Calculated properties

With PBE+D3(BJ)-ATM, we obtain for SiC (silicon carbide) (I4̄m2, #119) (biaxially strained by -1% in the (001) plane) (remark: doubtful) an energy relative to the unstrained structure of 1.756 meV per atom.
Calculations on Mo₄Se₄TeS₃ (Cm, #8) with PET-OMAD-S+D3(BJ) (machine-learned potential) yield an atomic volume of 18 Å^3/atom.
Calculations on EuLaO₃ (P3m1, #156) with MACE-MPA-0 (machine-learned potential) yield a bulk modulus B of 102 GPa.
With DFT (PBE), we obtain for NiSmRbTe₃ (Cmcm, #63) an atomic volume of 35 Å^3/atom.
With DFT-LDA, we obtain for FeSi-type ruthenium monosilicide (P2₁3, #198) (biaxially strained by +0.75% in the (001) plane) an atomic volume of 13 Å^3/atom.
With bond-order (force field), we obtain for wurtzite gallium arsenide (1 GPa) a wavenumber of the lowest-lying optical phonon at the Brillouin zone centre (negative if imaginary) of 93.29 1/cm.
With RPBE, we obtain for NiCuV (Imm2, #44) (in the unit cell of VPtNi) an electronic density of states near the Fermi level (within about 0.2 eV) of 0.816 states/eV per atom and a mean magnitude of the group velocity on the Fermi surface of 2.860 10⁵ m/s.
Calculations on Si (C2/m) (+3.6% uniaxial strain along [100], other dimensions held) with PBE0@PBE yield a calculated bandgap of 1.5 eV. When unstrained Si (phase not stated) is measured, the band gap is 1.1 eV (indirect, bulk).
Calculations on Ir₆LaLuB₄ (P6/mmm, #191) with PET-OMat-S (machine-learned potential) yield an atomic volume of 14 Å^3/atom.
Calculations on naquite (iron monosilicide) (uniaxial [111] strain of -0.8%) with DFT (PBEsol) yield a lattice constant a of 4.400 Å, a density of 6.547 g cm⁻³, a mean nearest-neighbour distance of 2.258 Å, a minimum first-shell distance around Fe of 2.247 Å, a d_max from Fe to its first coordination shell of 2.709 Å and a mean transverse strain ε_trans of 0.180 %. When unstrained FeSi (B20, P213) is measured, a = 4.483 Å. When unstrained FeSi (cubic, P213) is measured, the density is 6.1 g/cm³ (298 K).
Calculations on Al₄SnMgO₈ (C2/m, #12) with DFT (PBEsol) yield an atomic volume of 11 Å^3/atom.
Calculations on rutile germanium dioxide (P4₂/mnm, #136) with r2SCAN+D3(BJ)-ATM yield an atomic volume of 9 Å^3/atom. Measurements on it find a volume of 9.20 Å³/atom (diffraction).
Calculations on BaCsClBr₂ (P4/mmm, #123) with DFT (PBE) yield an isotropic shear modulus μ (Hill approximation) of 6.35 GPa, a Young's modulus E in the Hill approximation of 16.73 GPa, a C11 of 35.49 GPa, a C12 of 4.33 GPa and a C13 of 4.34 GPa.
With DFT (PBEsol), we obtain for C54 titanium disilicide (biaxially strained by -0.8% in the (010) plane) an atomic volume of 14 Å^3/atom. Measurements on unstrained TiSi2 (Fddd) find a volume of 14.14 Å³/atom (diffraction).
Calculations on LuAlO₃ (LuAP) (Cm, #8) with DFT (PBE) yield a mean first-shell distance ⟨R⟩ for the Lu site of 2.195 Å.
Calculations on Cd2SSe (P3m1) with GW (G₀W₀@PBE) yield a calculated minimum direct band gap of 1.364 eV.
Calculations on Ti2Si (Fd-3m) with DFT-LDA yield a formation energy from the elements of -0.1 eV/atom.
Calculations on NbMoN2 (P-3m1) (+4.5% shear strain between [1-100] and [0001]) with DFT (PBEsol) yield an electronic density of states near the Fermi level (within about 0.2 eV) of 0.390 states/eV per atom, an energy relative to the unstrained structure of 18.13 meV per atom and a shear stress component of 12.71 GPa.
With PBE+D3(BJ), we obtain for ZrTe2 (P-3m1) (+0.75% biaxial strain in the (0001) plane) an electronic density of states near the Fermi level (within about 0.2 eV) of 0.327 states/eV per atom, a mean magnitude of the group velocity on the Fermi surface of 5.147 10⁵ m/s, an energy relative to the unstrained structure of 0.831 meV per atom and an average in-plane normal stress (+ tensile, − compressive) of 0.627 GPa.
With DFT (PBE), we obtain for Cr₂NaKF₈ (Immm, #71) a net magnetization of 0.5 μ_B/atom.
Calculations on a sheet of BAs with DFT (PBE) yield a mean nearest-neighbour distance of 1.959 Å, a thickness between the outermost atoms of 0.000 Å, a lattice constant a of 3.393 Å and a mean bond length between the As site and its 3 nearest neighbours of 1.959 Å.
Calculations on SnPbLa₂O₆ (R3̄, #148) with MACE-MPA-0 (machine-learned potential) yield an atomic volume of 17 Å^3/atom.
Calculations on ZrTaC2 (P4/mmm) with MACE-MPA-0 (machine-learned potential) yield an isotropic shear modulus μ (Hill approximation) of 218.6 GPa, a Young's modulus E in the Hill approximation of 536.7 GPa, a C11 of 613.1 GPa, a C12 of 219.6 GPa, a C13 of 160.4 GPa and a C33 of 650.7 GPa.
Calculations on SnTiS₄ (I4̄, #82) (uniaxial [001] strain of +1.5%) with DFT-LDA yield a wavenumber of the lowest-lying optical phonon at the Brillouin zone centre (negative if imaginary) of 72.06 1/cm.
With DFT (PBE), we obtain for hcp ruthenium (P6₃/mmc, #194) an atomic volume of 14 Å^3/atom. In experiments on it, the volume is 13.57 Å³/atom (diffraction).
Calculations on NbAsO₅ (niobium oxide arsenate) (P4/nmm, #129) (uniaxial [110] strain of +1%) with DFT (PBE) yield an energy relative to the unstrained structure of 0.533 meV per atom and a uniaxial tensile stress (negative in compression) of 1.327 GPa.
With BLYP, we obtain for Al₅CuNi (Cm, #8) an electronic density of states near the Fermi level (within about 0.2 eV) of 0.335 states/eV per atom.
With DFT (PBE), we obtain for Nb₂LiNaO₆ (R3, #146) (shear strain of +0.75% between the [0001] and [112̄0] directions) a hole conductivity effective mass (directional harmonic mean) of 2.699 m_e, an energy relative to the unstrained structure of 0.063 meV per atom and a shear stress component of 0.216 GPa.
Calculations on W4Ag (Fmmm) (+2.4% biaxial strain in the (001) plane) with MACE-MPA-0 (machine-learned potential) yield an energy relative to the unstrained structure of 22.92 meV per atom and an average in-plane normal stress (+ tensile, − compressive) of 8.965 GPa.
With DFT (PBE), we obtain for Co₆VGe₃Si₃ (P6mm, #183) (remark: doubtful: it includes the strain energy of another functional's geometry) a formation energy from the elements of -0.3 eV/atom.
With DFT (PBEsol), we obtain for In2PAs (P-4m2) (remark: doubtful: the gap is so narrow that the bands may be crossed or inverted) a calculated minimum direct band gap of 0.092 eV.
With DFT (PBEsol), we obtain for Mg2Cd2SeTe3 (Fmm2) (+2.4% biaxial strain in the (001) plane) an energy relative to the unstrained structure of 3.986 meV per atom and an average in-plane normal stress (+ tensile, − compressive) of 0.842 GPa.